{"formula": "Dy2ThGa4", "sg": "Immm, #71", "xc": "r2SCAN", "V/N [Å^3/atom]": 23.1}
{"formula": "AlGeTe", "sg": "R-3m, #166", "xc": "r2SCAN", "V/N [Å^3/atom]": 29.1}
{"formula": "SrAs2S4", "sg": "P1, #1", "xc": "r2SCAN", "V/N [Å^3/atom]": 26.4}
{"formula": "Ga2TeSe2", "sg": "I4_1md, #109", "xc": "r2SCAN+rVV10", "V/N [Å^3/atom]": 28.3, "observed": "volume 28.26 Å³/atom (diffraction)"}
{"formula": "ilmenite-type CdGeO3", "xc": "HSE06", "V/N [Å^3/atom]": 11.3, "observed": "CdGeO3 (C2/c): volume 12.98 Å³/atom (diffraction)"}
{"formula": "SiAs4Te8", "sg": "F-43m", "xc": "r2SCAN+rVV10", "V/N [Å^3/atom]": 30.9}
{"formula": "ScHfGaGe3", "sg": "Amm2, #38", "xc": "PBEsol", "V/N [Å^3/atom]": 17.4}
{"formula": "ordered Ga0.75Al0.25P", "sg": "I-42m, #121", "xc": "r2SCAN+rVV10", "V/N [Å^3/atom]": 20.2}
{"formula": "LaGaOSe2", "sg": "Pca2_1, #29", "xc": "r2SCAN", "V/N [Å^3/atom]": 22.1}
{"formula": "ZrAg2Si2", "sg": "I4/mmm, #139", "xc": "r2SCAN", "V/N [Å^3/atom]": 17.0}
{"formula": "monoclinic NaSbS2", "sg": "C2/c, #15", "xc": "r2SCAN", "V/N [Å^3/atom]": 24.3, "observed": "NaSbS2 (P-1): volume 23.95 Å³/atom (diffraction)"}
{"formula": "Cu16Zn8Sn7ReS32", "sg": "I-4", "xc": "r2SCAN", "V/N [Å^3/atom]": 19.6}